| compound | space group | case | expt. | theory | atomic volume [Å³/atom] |
|---|---|---|---|---|---|
| Ga<sub>2</sub>Al<sub>3</sub>P<sub>3</sub>As<sub>2</sub> | R3m | biaxial ε<sub>∥</sub> = +1.5%, (0001) plane | - | GFN1-xTB (tight binding) | 22.6 |
| CrF<sub>3</sub> | R-3c | - | - | PBEsol | 11.7 |
| ScNbO<sub>4</sub> | P-4m2 | 8 GPa | - | MACE-MPA-0 (machine-learned potential) | 10.4 |
| Sc<sub>2</sub>InAlN<sub>4</sub> | I-4m2 | biaxial ε<sub>∥</sub> = +0.8%, (100) plane | - | PET-MAD-S 1.6 (machine-learned potential) | 11.1 |
| ordered Ga<sub>0.5</sub>Al<sub>1.5</sub>O<sub>3</sub> | R-3 | - | - | MACE-MPA-0+D3(BJ) (machine-learned potential) | 8.9 |
| ordered W<sub>0.375</sub>Mo<sub>0.625</sub>N | P-6m2 | - | - | r²SCAN | 10.1 |
| ordered Ga<sub>0.125</sub>Al<sub>0.875</sub>P | Pm | [010] axis strained uniaxially by -1% | - | PBEsol | 20.3 |
| CoAgSn<sub>2</sub> | Pmn2<sub>1</sub> | - | - | PBE | 20.1 |
| half-Heusler LuNiSb | F-43m | - | volume = 20.04 Å³/atom (diffraction) | r²SCAN | 20.2 |
| Mn4TiVO8 | P1 | - | - | PBE+U | 12.0 |
| Mn<sub>2</sub>Fe<sub>2</sub>PdNi<sub>3</sub> | Pmmm | [010] axis strained uniaxially by -0.75% | - | MACE-MPA-0 (machine-learned potential) | 12.3 |
| BaSnO<sub>2</sub>S | P4/mmm | 10 GPa | - | r²SCAN | 16.6 |
| Rb<sub>2</sub>MnSe<sub>2</sub> | Ibam | - | volume = 33.13 Å³/atom (diffraction) | PET-OMat-S (machine-learned potential) | 34.3 |
| K<sub>3</sub>LuV<sub>2</sub>O<sub>8</sub> | P-3m1 | - | volume = 16.07 Å³/atom (293 K, diffraction) | PBE+U | 16.7 |
| CaSnO<sub>2</sub> | P4mm | - | - | PBE | 18.7 |
| Hf<sub>2</sub>Zr<sub>3</sub>Ti<sub>3</sub>N<sub>8</sub> | P2/m | - | - | vdW-DF-cx | 11.0 |
| Cs2Pb2Br3I3 | Pmmm | at 2 GPa | - | SevenNet-0 (machine-learned potential) | 43.8 |
| Ba3SnS5 | I4/mcm | +3% biaxial strain in the (001) plane | - | PBEsol | 28.8 |
| ZnGePAs | P3m1 | - | - | PBE+D3 | 21.7 |
| zinc-blende Si<sub>0.5</sub>Ge<sub>0.5</sub> | - | - | - | PBE+rVV10L | 21.9 |
| Ba₂SnRuO₆ | Fm-3m | - | - | r²SCAN | 13.6 |
| HfZrN2 | P4/mmm | - | - | PBEsol | 11.6 |
| κ-carbide AlCo<sub>3</sub>C | - | - | - | MACE-MPA-0 (machine-learned potential) | 10.3 |
| BAlPSb | Pmm2 | - | - | PBE | 19.3 |
| NbW2Mo3S6Se6 | P-62m | -1.5% uniaxial strain along [0001] | - | GFN1-xTB (tight binding) | 17.7 |
| LiFeZr₂O₆ | Pmm2 | 8 GPa | - | r²SCAN | 11.9 |
| CuGaSeTe | I2<sub>1</sub>2<sub>1</sub>2<sub>1</sub> | - | - | PET-MAD-S 1.6 (machine-learned potential) | 24.6 |
| LaCo<sub>3</sub>Pb<sub>2</sub> | P6/mmm | 3 GPa | - | PET-OMat-S (machine-learned potential) | 19.0 |
| alpha-quartz SiO2 | P3121 | -2% biaxial strain in the (0001) plane | unstrained SiO2 (P3221): volume = 12.54 Å³/atom (diffraction) | Tersoff (force field) | 13.5 |
| B2 YZn | Pm-3m | - | volume = 22.90 Å³/atom (diffraction) | WC | 21.8 |
| ordered Sn<sub>0.5</sub>Ge<sub>0.5</sub>O<sub>2</sub> | P321 | 1 GPa | - | rigid-ion Morse (force field) | 22.8 |
| Ni2SiAl | P4/mmm | - | - | MACE-MPA-0 (machine-learned potential) | 11.5 |